Calculated properties

Within PBEsol, Ti$_{2}$CuNi$_{3}$Al$_{2}$ in #115 is found to have a resistivity ρ at 300 K of 43 μΩ cm.
Within r2SCAN, ordered Sr$_{0.5}$Ca$_{0.5}$Cu in #225 is found to have a resistivity ρ at 300 K of 18 μΩ cm.
CoPtW$_{2}$P$_{4}$ in #164 was studied in PBEsol, where its resistivity ρ at 300 K equals 37 μΩ cm.
Within PBEsol, V$_{2}$W$_{3}$C$_{5}$ in #38 is found to have a resistivity ρ at 300 K of 29 μΩ cm.
Within PBEsol, Ti2S in P63/mmc (on the lattice of Zr2S) is found to have a resistivity ρ at 300 K of 97 μΩ cm. When unstrained Ti2S (Pnnm) is measured, the resistivity is 300 μΩ cm (293 K).
Ti$_{2}$WAl$_{9}$ in #69 was studied in PBEsol, where its resistivity ρ at 300 K equals 26 μΩ cm.
ZrTi$_{2}$VGe$_{2}$ in #99 was studied in PBEsol, where its resistivity ρ at 300 K equals 47 μΩ cm.
Within PBEsol, ordered YGa$_{0.5}$Al$_{0.5}$ in #123 is found to have a resistivity ρ at 300 K of 21 μΩ cm.
WMo$_{2}$Al in #40 was studied in PBEsol, where its resistivity ρ at 300 K equals 23 μΩ cm.
Within r2SCAN, Sr$_{2}$NiCu in #160 (using the Sr$_{2}$AuCu cell parameters) is found to have a resistivity ρ at 300 K of 16 μΩ cm.
Within PBEsol, delafossite PdCoO$_{2}$ (under 7.5 GPa) is found to have a resistivity ρ at 300 K of 4 μΩ cm. In experiments on PdCoO2 (R-3m) at ambient pressure, the resistivity is 3.65 μΩ cm (in the basal plane, 300 K, four top contacts).
Within PBEsol, rock-salt InAs in Fm-3m (remark: doubtful) is found to have a resistivity ρ at 300 K of 23 μΩ cm.